rev-vdW-DF2 run on InGaSeTe, two-dimensional (2D) nanosheet, two layers, turned 180°, Se over Te (remark: doubtful: the differences between the cells may be largely numerical noise or rounding) finished: bilayer E_bind per unit area = 0.150 J/m^2
PBEsol run on Zr2NiPtGe2 in P-4m2, 1 + 1 superlattice finished: volume per atom = 18 Å3/atom
LDA run on Ga2TeSe, sheet finished: formation enthalpy = -0.4 eV atom⁻¹
r2SCAN+D3(BJ) run on bismuth telluride, two-dimensional (2D) nanosheet finished: EA = 4.2 eV
r2SCAN run on TaNbCN in Pmm2, orthorhombic, 2 + 2 superlattice finished: volume per atom = 11 Å3/atom
PBE run on Co₂NiPdSi₃Ge in Pm, monoclinic, 2 + 2 superlattice finished: avg. distance from Pd to its 10 NNs = 2.612 Å, avg. distance from Ni to its 10 NNs = 2.524 Å
LDA run on CrPI, two-dimensional (2D) nanosheet, two layers, parallel, P over a hollow finished: electronic density of states near the Fermi level (within about 0.2 eV) = 0.661 states/eV per atom, spin polarization near EF = 70.72 %, largest single-site spin moment (m_max) = 2.112 μ_B, bilayer E_bind per unit area = 0.392 J/m^2
PBE run on Pb₂Sn₂S₂TeSe in Pmm2, orthorhombic, 1 + 1 superlattice finished: density = 6.372 g/cc, mean nearest-neighbour (NN) spacing = 2.897 Å, length of lattice vector a = 4.281 Å, b = 6.163 Å, c = 9.111 Å, avg. distance from Te to its 6 NNs = 3.178 Å
PET-OMat-S (machine-learned potential) run on Ga₄PAsBi₂ in Cm, monoclinic finished: volume per atom = 28 Å3/atom
revPBE run on HfGeSi in F222 finished: formation enthalpy = -0.4 eV atom⁻¹
PBEsol run on Co-Pt-Cu compound Co₂PtCu in P2/m, monoclinic finished: volume per atom = 12 Å3/atom
PBE run on Nb2AsP in Pmn21, 2 + 2 superlattice (remark: doubtful: it includes the strain energy of another functional's geometry) finished: formation enthalpy = -0.8 eV atom⁻¹
SCAN run on Cd₄S₂TeSe in P-4m2, tetragonal, 1 + 1 superlattice (remark: doubtful) finished: directionally averaged hole effective mass (harmonic mean) = 0.260 mₑ
LDA run on MgSiS3, sheet (remark: doubtful: it includes the strain energy of another functional's geometry) finished: formation enthalpy = -0.7 eV atom⁻¹
PBE run on BaSrZrSnO₆ in Pmm2, orthorhombic, 2 + 2 superlattice finished: avg. distance from Sr to its 12 NNs = 2.933 Å
LDA run on MoVTeSSe₂ in P3m1, trigonal, 1 + 1 superlattice finished: electronic density of states near the Fermi level (within about 0.4 eV) = 0.404 states/eV per atom, spin polarization near EF = -14.05 %, largest single-site spin moment (m_max) = 0.581 μ_B
AM05 run on zirconium niobium nitride (ZrNbN₂) in C2/m, monoclinic finished: volume per atom = 11 Å3/atom
LDA run on vanadium tin selenide (VSnSe₄) in P2/m, monoclinic finished: computed band-gap energy = 0.0 eV
SevenNet-l3i5 (machine-learned potential) run on CeYCu₄Si₂Ge₂ in P4mm, tetragonal, 1 + 1 superlattice finished: formation enthalpy = -0.6 eV atom⁻¹
PBE run on bismuth scandate in P6₃/mmc, hexagonal finished: effective mass of electrons = 0.32 mₑ
LDA run on In₂Ga₂Sb₃P in Cmm2, orthorhombic, 1 + 1 superlattice finished: volume per atom = 28 Å3/atom
PBE+D3(BJ) run on HfSTe, two-dimensional (2D) nanosheet, two layers, turned 180°, Te over Hf finished: electronic density of states near the Fermi level (within about 0.2 eV) = 0.220 states/eV per atom, bilayer E_bind per unit area = 0.378 J/m^2
LDA run on wurtzite mercury selenide finished: volume per atom = 28 Å3/atom; vs observed: HgSe (F-43m): volume 28.15 Å³/atom (diffraction)
r2SCAN run on Cs₂V₂I₃Br₃ in P-6m2, hexagonal, 1 + 1 superlattice finished: magnetic moment = 0.6 μ_B/atom